Calculated properties

According to r2SCAN+D3(BJ), C8H7SbSe2 (#4) has an average Se-site bond length (first coordination sphere) of 1.775 Å. At the SevenNet-l3i5 (machine-learned potential) level, Pd3Si4 (#12) shows a minimum optical phonon frequency ω_min at the Γ point (imaginary modes negative) of 69.56 1/cm. At the SevenNet-0 (machine-learned potential) level, TiTaMn4 (#216) shows a volume per atom of 13.0 Å³ per atom. According to SCAN+rVV10, Zr3TiSe4 (Fdd2) (-2.4% biaxial strain in the (100) plane) has a theoretical bandgap of 0.00 eV. At the DFT-r2SCAN level, FeCoNi5 (#160) shows a lattice parameter a of 2.468 Å, a lattice parameter c of 42.65 Å, a density ρ of 9.040 g/cm³ and a mean nearest-neighbour (NN) spacing of 2.467 Å. At the evGW0@r2SCAN level, Nb2SnO6 (#15) shows a theoretical lowest direct bandgap of 3.433 eV. According to r2SCAN+D3(BJ), C16H24I4CuN2 (#5) has a volume per atom of 12.3 Å³ per atom. At the PBE+U level, Cs2KMn2F7 (#139) shows a formation enthalpy of -3.01 eV/atom. At the HISS level, Ca2Sc3S6 (#12) shows a density of states N(E) averaged over approximately EF ± 0.4 eV of 0.247 states/eV per atom. At the r2SCAN+D3(BJ)-ATM level, C7H5Br2NO2 (#2) (at 1 GPa) shows a volume per atom of 11.3 Å³ per atom. When C7H5Br2NO2 (P-1) at ambient pressure is measured, the volume is 12.35 Å³/atom (293 K, diffraction). According to DFT-r2SCAN, ordered Cd0.125Hg0.125Zn0.75Te (#8) (+1.5% uniaxial strain along [010]) has a longest Cd bond length in the first coordination shell of 2.820 Å and a ⟨ε⊥⟩ of -0.426 %. At the MVS level, BaPbAu2As2 (#164) (+0.8% biaxial strain in the (11-20) plane) shows a density of states N(E) averaged over approximately EF ± 0.2 eV of 0.132 states/eV per atom. According to DFT-r2SCAN, ordered In0.6Ga0.4As0.2Sb0.8 (#160) (-0.5% biaxial strain in the (0001) plane) has an out-of-plane strain normal to (0001) of 0.267 %. According to DFT-HSE06, LaPdCuLi (R3m) has a density of states N(E) averaged over approximately EF ± 0.2 eV of 0.397 states/eV per atom and an average vF of 5.362 10⁵ m/s. At the vdW-DF-C09 level, TiNi5As (#123) shows a theoretical bandgap of 0.00 eV. At the rev-vdW-DF2+SOC level, CoNiCl6 (#162) shows a total magnetic moment per atom of 0.13 μB/atom. According to optB88-vdW, FeAl5 (#189) has a volume per atom of 14.4 Å³ per atom. At the DFT-HSE06 level, Nb3SnGe5 (#5) shows a formation enthalpy of -0.33 eV/atom. At the SevenNet-l3i5 (machine-learned potential) level, LaZrNbO6 (#163) shows an elastic constant C44 of 53.65 GPa, a polycrystalline Poisson's ratio ν (Hill average) of 0.318, a polycrystalline longitudinal sound velocity of 6.144 km s⁻¹, an isotropic aggregate VS of 3.176 km s⁻¹ and a θD^el of 431.3 K. According to DFT-PBEsol, Cu3FeS4 (#121) has an isotropic aggregate VS of 2.106 km s⁻¹ and a θD^el of 277.1 K. At the MACE-MPA-0 (machine-learned potential) level, ZrCoNi6 (#123) shows an elastic constant C44 of 114.2 GPa, a polycrystalline Poisson's ratio ν (Hill average) of 0.318, a polycrystalline longitudinal sound velocity of 5.840 km s⁻¹, an isotropic aggregate VS of 3.017 km s⁻¹ and a θD^el of 437.3 K. According to BEEF-vdW, Ir5CoAl4 (#123) has a volume per atom of 13.7 Å³ per atom. According to PET-OMat-S (machine-learned potential), Ti5Co4Al (#123) has a formation enthalpy of -0.38 eV/atom. At the DFT-r2SCAN level, Ag7Ga3 (#12) shows a density of states N(E) averaged over approximately EF ± 0.2 eV of 0.263 states/eV per atom. At the r2SCAN+D3(BJ) level, C9H9NO2 (#2) (-2.4% biaxial strain in the (001) plane) shows an elastic strain energy of 0.985 meV/atom and a mean in-plane stress σ∥ (positive = tensile) of -0.820 GPa. At the DD-RSH-CAM level, ordered Mg0.5Zn0.5O (#122) (-0.75% biaxial strain in the (001) plane) shows a theoretical lowest direct bandgap of 5.389 eV. In experiments on Mg0.5Zn0.5O (alloy, P63mc), the band gap is 4.5 eV (film). At the SCAN level, IrAsTe (#31) (remark: doubtful: it includes the strain energy of another functional's geometry) shows a formation enthalpy of -0.56 eV/atom. According to MS1, Y2STeH2 (P-3m1) has a volume per atom of 17.4 Å³ per atom. At the DFT-r2SCAN level, Cs2BiSbO4 (#5) shows a mean Cs-site bond distance (CN = 6) of 3.179 Å. At the mBEEF level, Zr3S2Se2Te2 (#156) (P3m1 order with 18% unlike pairs) shows a density of states N(E) averaged over approximately EF ± 0.4 eV of 0.360 states/eV per atom. At the MN12-SX level, HfTa2SiC4 (#156) shows a theoretical bandgap of 0.00 eV. At the DFT-PBEsol level, Sc3B2N5 (I-4m2) shows a volume per atom of 10.4 Å³ per atom.